Simulation summary

tetragonal TiAg2Al5 in I4/mmm, with the lattice vectors of TiCo2Al5 by r2SCAN meta-GGA => stiffness matrix element C33 259.0 GPa, stiffness matrix element C44 140.8 GPa, Poisson's ratio (Voigt–Reuss–Hill average) 0.323, polycrystalline P-wave velocity 7.413 km/s, isotropic aggregate VS 3.788 km/s, θD from elastic constants 530.4 K
Sr3Rh7Cu2 in R-3m, at 2.5 GPa by HSE06 hybrid DFT => average volume per atom 17 Å^3/atom
monoclinic S in C2/m by DFT-LDA => average volume per atom 20 Å^3/atom [experimental value: S (Fddd): volume = 25.76 Å³/atom (298 K, diffraction)]
rhombohedral ZnSe in R3m by optB88-vdW => calculated smallest direct gap 1.323 eV [experimental value: ZnSe (cubic, F-43m): band gap = 2.67 eV (300 K)]
cubic RbKCdTe in F-43m by r2SCAN meta-GGA => CBM effective mass 0.38 mₑ
tetragonal ordered Sc0.5Ga0.25Al0.25N in I-4, uniaxial strain ε = -3% along [110] by HSE06 hybrid DFT => calculated smallest direct gap 4.039 eV
CdO in Fm-3m, +0.75% uniaxial strain along [001] by DFT (PBEsol) => average volume per atom 13 Å^3/atom [experimental value: unstrained CdO (Fm-3m): volume = 12.95 Å³/atom (diffraction)]
tetragonal Li8Hg in I4/mmm by HSE06 hybrid DFT (remark: doubtful: the k-mesh, or the interpolation on it, may be too coarse) => near-Fermi-level density of states (DOS, window half-width ≈ 0.2 eV) 0.324 states/eV per atom
Nb2Ru7Co in P3m1 by PET-OMat-S (machine-learned potential) => G_VRH 100.7 GPa, Young's modulus (Voigt–Reuss–Hill average) 265.0 GPa, stiffness matrix element C11 397.6 GPa, stiffness matrix element C12 177.4 GPa, stiffness matrix element C13 146.6 GPa, stiffness matrix element C33 424.0 GPa
trigonal W3VS7Te in P3m1, ferromagnetic (10-10) planes stacked antiferromagnetically by rev-vdW-DF2 => net magnetic moment μ 0.0 μB per atom
Nb8CuNi3 in C2/m by DFT (PBEsol) => near-Fermi-level density of states (DOS, window half-width ≈ 0.4 eV) 0.783 states/eV per atom, G_VRH 69.47 GPa, Young's modulus (Voigt–Reuss–Hill average) 186.1 GPa, Poisson's ratio (Voigt–Reuss–Hill average) 0.340, polycrystalline P-wave velocity 5.645 km/s, isotropic aggregate VS 2.782 km/s
Sc3RuGa2Zn3 in P-62m by HSE06 hybrid DFT => near-Fermi-level density of states (DOS, window half-width ≈ 0.2 eV) 0.695 states/eV per atom
hexagonal Hf3PbC2 in P6_3/mmc by PET-MAD-S 1.6 (machine-learned potential) => frequency of the lowest Γ-point optical mode (negative values denote imaginary frequencies) 37.51 1/cm
cubic NiO2 in Fm-3m by PBEsol+DMFT => calculated VBM–CBM gap 0.0 eV
tetragonal Ni2CoCuIn8 in P422 by PET-OMat-S (machine-learned potential) => average volume per atom 19 Å^3/atom
tetragonal SrPt3B in P4mm by TM => average volume per atom 16 Å^3/atom
triclinic C14H16Cu2N8S4 in P-1, at p = 2 GPa by r2SCAN+D3(BJ) => longest center-to-vertex distance in the C coordination polyhedron 1.434 angstrom, volumetric change -9.587 %
rhombohedral SrLa2PbO6 in R-3 by DFT (PBEsol) => CBM effective mass 0.59 mₑ
cubic Nb3Cu in Pm-3n by PET-OMat-S (machine-learned potential) (remark: without LO-TO splitting) => highest-frequency Γ mode without LO–TO splitting 269 1/cm
monoclinic NaLiMgZrSe4 in P2/m, uniaxial strain ε = -1% along [100] by r2SCAN meta-GGA => CBM effective mass 0.49 mₑ
tetragonal Nb2VN3 in I4/mmm by DFT (PBEsol) => near-Fermi-level density of states (DOS, window half-width ≈ 0.2 eV) 0.618 states/eV per atom, spin polarisation near the Fermi level 11.52 %, maximum site-projected spin moment 0.667 Bohr magnetons
rhombohedral KBiSTe in R3m by optPBE-vdW => average volume per atom 33 Å^3/atom
NaLiB2C2 in P-6m2, +1% uniaxial strain along [0001] by r2SCAN meta-GGA => unit-cell edge length a 2.774 angstrom, cell length c 30.91 angstrom, ρ 2.437 g/cc, ⟨dNN⟩ 1.904 angstrom, min. Li–1NN distance 2.379 angstrom, longest center-to-vertex distance in the Li coordination polyhedron 2.387 angstrom
trigonal BiS in P-3m1 by r2SCAN meta-GGA (remark: doubtful) => near-Fermi-level density of states (DOS, window half-width ≈ 0.4 eV) 0.137 states/eV per atom